With EAM (force field), we obtain for Fe5Co4Ni (P4/mmm) a Hill-averaged shear modulus GH of 62.71 GPa, a Young's modulus (Voigt–Reuss–Hill average) of 168.0 GPa, a C11 of 203.1 GPa, a C12 of 160.1 GPa, a C13 of 160.1 GPa and a C33 of 203.0 GPa.
With Stillinger-Weber (force field), we obtain for zinc-blende cadmium selenide (F-43m) a Hill-averaged shear modulus GH of 31.25 GPa, a Young's modulus (Voigt–Reuss–Hill average) of 78.48 GPa, a C11 of 87.50 GPa, a C12 of 36.53 GPa and a C44 of 35.82 GPa. In the lab, CdSe (F-43m) shows a Young's modulus of 53 GPa (film, on GaSb (211)B substrate, nanoindentation). In the lab, CdSe (P63mc) shows a shear modulus of 15.29 GPa (polycrystal, 295 K, from pulse-echo speeds of sound).
With MACE-MPA-0+D3(BJ) (machine-learned potential), we obtain for monoclinic ordered Sn0.5Si0.5O2 (Pc) a Hill-averaged shear modulus GH of 14.72 GPa, a Young's modulus (Voigt–Reuss–Hill average) of 33.93 GPa, a ν (Hill average) of 0.153, an isotropic aggregate VP of 3.254 km/s, a transverse wave speed cT in a polycrystalline solid of 2.083 km/s and a Debye temperature from elastic constants of 263.9 K.
With MACE-MPA-0+D3(BJ) (machine-learned potential), we obtain for monoclinic ordered Cd0.25Hg0.25Zn0.5Se0.25S0.75 (Pm) a Hill-averaged shear modulus GH of 19.45 GPa, a Young's modulus (Voigt–Reuss–Hill average) of 52.74 GPa, a maximum zone-centre phonon frequency ω_max of the modelled cell of 308.0 cm^-1 and a mixing energy relative to CdHgZn2S4 and CdHgZn2Se4 in the Pm structure of 18.27 meV/atom.
Calculations on orthorhombic MnFe2Co2 (Immm) with MEAM (force field) yield a Hill-averaged shear modulus GH of 53.33 GPa, a Young's modulus (Voigt–Reuss–Hill average) of 145.9 GPa, a ν (Hill average) of 0.368, an isotropic aggregate VP of 5.590 km/s, a transverse wave speed cT in a polycrystalline solid of 2.556 km/s and a Debye temperature from elastic constants of 379.2 K.
With PET-OMat-S (machine-learned potential), we obtain for orthorhombic Na4Pd3AuPb4 (C222) a Hill-averaged shear modulus GH of 13.81 GPa, a Young's modulus (Voigt–Reuss–Hill average) of 37.39 GPa, a maximum zone-centre phonon frequency ω_max of the modelled cell of 177.9 cm^-1 and a mixing energy relative to NaAuPb and NaPdPb in the Fmmm structure of -1.870 meV/atom.
With PET-OMat-S (machine-learned potential), we obtain for cubic ordered InSb0.25As0.75 (P-43m) a Hill-averaged shear modulus GH of 23.03 GPa, a Young's modulus (Voigt–Reuss–Hill average) of 59.04 GPa, a mixing energy relative to InSb and InAs in the F-43m structure of 13.87 meV/atom, a ν (Hill average) of 0.282, a calculated Vickers hardness (empirical relation) of 3.477 GPa and an isotropic aggregate VP of 3.769 km/s.
With GGA-PBE, we obtain for orthorhombic ordered Mg0.5Zn0.5F2 (Cmmm) a Hill-averaged shear modulus GH of 40.39 GPa and a Young's modulus (Voigt–Reuss–Hill average) of 106.2 GPa.
With GGA-PBEsol, we obtain for rhombohedral BeSiP2 (R3m) a Hill-averaged shear modulus GH of 66.96 GPa, a Young's modulus (Voigt–Reuss–Hill average) of 162.4 GPa, a C11 of 195.7 GPa, a C12 of 55.13 GPa and a C13 of 38.83 GPa.
With PET-OMAD-S (machine-learned potential), we obtain for SnGeSeTe (R3m) a Hill-averaged shear modulus GH of 24.05 GPa, a Young's modulus (Voigt–Reuss–Hill average) of 59.97 GPa, a C11 of 79.17 GPa, a C12 of 22.03 GPa, a C13 of 26.83 GPa and a C33 of 51.41 GPa.
With SevenNet-0 (machine-learned potential), we obtain for orthorhombic ordered In0.5Ga0.5P0.5As0.5 (I2_12_12_1) a Hill-averaged shear modulus GH of 25.19 GPa, a Young's modulus (Voigt–Reuss–Hill average) of 66.14 GPa, a mixing energy relative to In2PAs and Ga2PAs in the P-4m2 structure of 11.11 meV/atom, a ν (Hill average) of 0.313, a calculated Vickers hardness (empirical relation) of 3.803 GPa and an isotropic aggregate VP of 4.360 km/s.
With GGA-PBEsol, we obtain for orthorhombic ordered Al2Sn0.5Si0.5O5 (Amm2) a Hill-averaged shear modulus GH of 95.88 GPa, a Young's modulus (Voigt–Reuss–Hill average) of 247.5 GPa, a maximum zone-centre phonon frequency ω_max of the modelled cell of 909.4 cm^-1, a mixing energy relative to Al2SiO5 and Al2SnO5 in the Cmcm structure of 15.15 meV/atom, a ν (Hill average) of 0.291 and an isotropic aggregate VP of 8.755 km/s.